Computed values

According to DFT (PBE), cubic RbNaSiF6 (F-43m) has a volume of 15.6 Å³/atom.

At the hybrid DFT (HSE06) level, tetragonal Cs2V5O13 (I4mm) shows a calculated least direct gap of 2.48 eV.

At the hybrid DFT (HSE06) level, rhombohedral MnCl3 (R-3) shows a volume of 22.6 Å³/atom.

According to DFT (r2SCAN), TaCoIr (P63/mmc) has a density of 17.21 g/cm³, a cohesive energy of 7.04 eV/atom and a states at Fermi level of 0.582 per eV per atom.

According to DFT (r2SCAN), BaIn2Te4 (P4/nbm) has an energy of formation of -0.98 eV/atom.

At the r2SCAN+rVV10 level, triclinic NiMn2SbO6 (P1) shows a net moment of 0.70 μB/atom.

According to DFT (r2SCAN), orthorhombic HfW2N4 (Pnnm) has a density of 12.65 g/cm³, an energy above competing phases of -112 meV/atom, a cohesive energy of 7.02 eV/atom and a states at Fermi level of 0.02 per eV per atom.

At the derived from a Pourbaix diagram (r2SCAN, with tabulated energies of ions and oxides) level, NiTeSe (P3m1) shows a largest driving force per Ni atom to decompose in water at pH 0 from −0.2 to 0.2 V of 0.51 eV.

According to hybrid DFT (HSE06), trigonal CsPaF6 (P-31c) has a calculated band gap of 6.81 eV.

At the DFT (r2SCAN) level, RbTiBr3 (P63/mmc) shows a density of 3.97 g/cm³ and a cohesive energy of 3.54 eV/atom.

At the DFT (r2SCAN) level, BaY3H6 (P4mm) shows an energy of formation of -0.67 eV/atom.

According to DFT (r2SCAN), orthorhombic Na2C2 (Immm) has a net moment of 0.00 μB/atom.